First-principles data

At the DFT-r2SCAN level, Ba2NpMoO6 in I4/m shows a volume of 15.2 Å³ per atom.
At the DFT-r2SCAN level, Fe4CoAl2 in R3m shows a volume of 11.9 Å³ per atom.
At the DFT-r2SCAN level, Ag2SiSe3 in P21/c shows a volume of 24.4 Å³ per atom.
According to r2SCAN+D4, Hf2AsTe2 in R-3m has a volume of 26.1 Å³ per atom.
At the DFT-r2SCAN level, Fe4Pt in I4/m shows a volume of 12.6 Å³ per atom.
At the DFT-r2SCAN level, Sc4BiSe2 in Cmcm shows a volume of 22.7 Å³ per atom.
At the DFT-PBEsol level, Zr3AlC in Cmcm shows a volume of 17.7 Å³ per atom.
According to DFT-r2SCAN, Mn3Fe8Si5 in Pm-3m has a volume of 10.6 Å³ per atom.
According to DFT-r2SCAN, Cs8Cd7FeIn8F48 in Cm has a volume of 17.9 Å³ per atom.
According to DFT-PBEsol, Ta3Cr3N in Fd-3m has a volume of 13.0 Å³ per atom.
According to DFT-HSE06, SrLa2WO7 in P2_1/c has a volume of 14.2 Å³ per atom.
According to DFT-r2SCAN, Mg16TiAl12 in I-43m has a volume of 19.4 Å³ per atom.
Experimentally, LiYO2 (P21/c) has a volume of 12.87 Å³/atom (diffraction). At the DFT-r2SCAN level, monoclinic LiYO2 shows a volume of 13.0 Å³ per atom.
According to DFT-r2SCAN, AlSiO3 in P-31m has a volume of 10.7 Å³ per atom.
Measurements on MoPt2 (Immm) find a volume of 15.06 Å³/atom (diffraction). According to DFT-r2SCAN, MoPt2 in Immm has a volume of 15.1 Å³ per atom.
According to DFT-r2SCAN, MgGa2As2 in R-3m has a volume of 21.2 Å³ per atom.